| Crystal | Space group | lab value | Method | Remark | Result |
|---|---|---|---|---|---|
| ordered In0.5Ga0.5Bi | #156 | - | MACE-MPA-0 (machine-learned potential) | - | elastic constant C44 10.40 GPa |
| α-elemental iron | - | C44 112 GPa (bcc, extrapolated to 0 K), ordered moment 2.2 μB (for Fe, neutron scattering), Poisson's ratio 0.291 (isotropic-solid value), longitudinal speed of sound 5.85 km/s (293 K, isotropic solid), transverse speed of sound 3240 m/s (298 K, Armco iron), Debye temperature 477 K (0 K, from elastic constants) | DFT-LDA | doubtful: the cell isn't fully relaxed | elastic constant C44 187.8 GPa; largest spin moment on one atom 2.037 μB; Poisson's ratio (Hill average) 0.297; longitudinal speed of sound in a polycrystal 7.265 km/s; transverse speed of sound in a polycrystal 3.905 km/s; elastic Debye temperature 593.3 K |
| Co2LaGe | #166 | - | SevenNet-0 (machine-learned potential) | - | elastic constant C44 21.11 GPa; Poisson's ratio (Hill average) 0.338; longitudinal speed of sound in a polycrystal 4.245 km/s; transverse speed of sound in a polycrystal 2.101 km/s; elastic Debye temperature 266.7 K |
| VTaLiNaO6 | #146 | - | PET-MAD-S 1.6 (machine-learned potential) | - | elastic constant C44 36.54 GPa; highest zone-centre vibration of the computed cell 915.1 cm⁻¹; energy of mixing from Li2TaVO6 and Na2TaVO6 in the R3 structure 16.40 meV/atom |
| FeCo2Ni | P4/mmm | - | EAM (force field) | - | elastic constant C44 104.9 GPa; Poisson's ratio (Hill average) 0.342 |
| ScY2LaO6 | #146 | - | SevenNet-l3i5+D3(BJ) (machine-learned potential) | - | elastic constant C44 56.78 GPa; highest zone-centre vibration of the computed cell 609.0 cm⁻¹; energy of mixing from Y3ScO6 and La3ScO6 in the R3 structure -8.383 meV/atom; Poisson's ratio (Hill average) 0.306; longitudinal speed of sound in a polycrystal 6.284 km/s; transverse speed of sound in a polycrystal 3.321 km/s |
| ordered InP0.4As0.6 | #160 | - | PET-MAD-S 1.6 (machine-learned potential) | - | elastic constant C44 22.70 GPa |
| Sn2PbSSe2 | #156 | - | MACE-MPA-0 (machine-learned potential) | - | elastic constant C44 28.26 GPa; Poisson's ratio (Hill average) 0.318 |
| Al2Sc2YN5 | #160 | - | PET-OMAD-S (machine-learned potential) | - | elastic constant C44 121.6 GPa; Poisson's ratio (Hill average) 0.225 |
| CaSrAsBr | #123 | - | DFT (PBEsol) | doubtful | elastic constant C44 15.13 GPa; Poisson's ratio (Hill average) 0.259; longitudinal speed of sound in a polycrystal 4.175 km/s; transverse speed of sound in a polycrystal 2.382 km/s; elastic Debye temperature 258.2 K |
| AlCu2Co2 | #139 | - | PET-OMat-S (machine-learned potential) | - | elastic constant C44 127.1 GPa; Poisson's ratio (Hill average) 0.345; longitudinal speed of sound in a polycrystal 5.439 km/s; transverse speed of sound in a polycrystal 2.643 km/s; elastic Debye temperature 391.1 K |
| Cr7W6 | #166 | - | PET-OMat-S (machine-learned potential) | - | elastic constant C44 57.39 GPa; Poisson's ratio (Hill average) 0.368; longitudinal speed of sound in a polycrystal 5.007 km/s; transverse speed of sound in a polycrystal 2.291 km/s; elastic Debye temperature 320.6 K |